Computed values

Q: What does DFT (r2SCAN) give for monoclinic Li3AgH4Se4 in P2?
A: The volume per atom is 19 Å³/atom.

Task: estimate the DFT (r2SCAN) result for rhombohedral ZnGa2AsPO7 in R3.
Answer: volume per atom 13 Å³/atom

Task: estimate the PET-OMat-S (machine-learned potential) result for Cu2SnTe3 in Cc (-2% uniaxial strain along [001]).
Answer: volume per atom 29 Å³/atom

Task: estimate the r²SCAN+D3(BJ) result for hexagonal hafnium ditelluride (HfTe2) in P63mc (+0.8% biaxial strain in the (0001) plane).
Answer: volume per atom 32 Å³/atom

Task: estimate the PET-MAD-S 1.6 (machine-learned potential) result for cubic ordered Ta0.25Nb0.75B in Pm-3m (+1.6% uniaxial strain along [110]).
Answer: volume per atom 12 Å³/atom

Task: estimate the PET-OMat-S (machine-learned potential) result for orthorhombic ZrAuSb in Pnma.
Answer: volume per atom 22 Å³/atom

Task: estimate the DFT (PBEsol) result for rhombohedral ordered Cd0.8Zn0.2S in R3m.
Answer: volume per atom 24 Å³/atom

Q: What does DFT (PBEsol) give for cubic IrRuZnGa in F-43m (+2% biaxial strain in the (110) plane)?
A: The volume per atom is 14 Å³/atom.

Task: estimate the DFT (r2SCAN) result for hexagonal Nb4LiAlC2 in P-6m2.
Answer: volume per atom 15 Å³/atom

Task: estimate the DFT (r2SCAN) result for rhombohedral WRu4NiAl2 in R-3m (-1.2% biaxial strain in the (10-10) plane).
Answer: volume per atom 13 Å³/atom

When unstrained GaTe (C2/m) is measured, the volume is 29.94 Å³/atom (diffraction).
Task: estimate the DFT (LDA) result for NaCl-type gallium telluride (+1% uniaxial strain along [110]).
Answer: volume per atom 24 Å³/atom

Task: estimate the DFT (PBEsol) result for Li2CuAsS4 in Pc.
Answer: volume per atom 20 Å³/atom

When GeF4 (I-43m) is measured, the volume is 16.50 Å³/atom (diffraction).
Task: estimate the HSE06+D3 result for GeF4 in I-43m (remark: doubtful: two programs disagree under rev-vdW-DF2).
Answer: volume per atom 16 Å³/atom

Q: What does PBEsol+D3 give for orthorhombic Au2AlGaSe4 in I222?
A: The volume per atom is 22 Å³/atom.

Q: What does DFT (r2SCAN) give for orthorhombic CuZn2AlTe4 in Fmm2?
A: The volume per atom is 28 Å³/atom.

Q: What does SevenNet-0 (machine-learned potential) give for tetragonal Ag6InSb in I4/mmm?
A: The volume per atom is 20 Å³/atom.